DFT results

formula & symmetry & theory & bulk modulus [GPa] & measured \\
\hline
In2Ag9Mg & P4/mmm, no. 123 & DFT-r2SCAN & 91 & - \\
Bi2CuO7S & C2/c, no. 15 & DFT-r2SCAN & 60 & - \\
BiAuCa & P63mc, no. 186 & r²SCAN+rVV10 & 60 & - \\
Zn2SeS & R3m, no. 160 & DFT-r2SCAN & 71 & - \\
MgSc6S8 & Fm-3m & DFT-r2SCAN & 94 & - \\
TeO2 & Fdd2 & DFT-r2SCAN & 38 & TeO2 (P43212): bulk modulus = 48.7 GPa (single crystal, resonant ultrasound down to 10 K) \\
SnAg2F6 & P21/c, no. 14 & DFT-r2SCAN & 19 & - \\
Pt2Ba5Ge & I4/mcm, no. 140 & DFT-r2SCAN & 30 & - \\
Al2Cu3PdZr2 & P3m1, no. 156 & DFT-r2SCAN & 142 & - \\
Cr2SbS2 & P21/m & DFT-r2SCAN & 41 & - \\
Au2Y3Ge4 & C2/m, no. 12 & DFT-r2SCAN & 94 & - \\
TiTaNb2 & P4/mmm & DFT-r2SCAN & 147 & - \\
LaRh4Cu & P-6m2 & DFT-r2SCAN & 173 & - \\
Ca2Ag2Ge & C2/c & DFT-r2SCAN & 55 & - \\
InNi2U2 & P4/mbm, no. 127 & DFT-r2SCAN & 103 & - \\
Rh8Ni & I4/mmm, no. 139 & DFT-r2SCAN & 272 & - \\
pyrochlore gadolinium titanate & - & DFT-r2SCAN & 202 & bulk modulus = 176 GPa (high-pressure X-ray diffraction) \\
CuY4O7 & C2/m, no. 12 & DFT-r2SCAN & 143 & - \\
AgPt3Y2Si4 & P-4m2, no. 115 & DFT-r2SCAN & 154 & - \\
RhTaO4 & I41md & DFT-r2SCAN & 249 & - \\
Sc6P2Se3S & C2/m, no. 12 & DFT-r2SCAN & 94 & - \\
Zn2Pt2La3Si4 & Immm, no. 71 & DFT-r2SCAN & 102 & - \\
Y8P3Te3Se & R-3m & r²SCAN+rVV10 & 73 & - \\
Ru5MnSc4 & P4/mmm, no. 123 & DFT-r2SCAN & 158 & - \\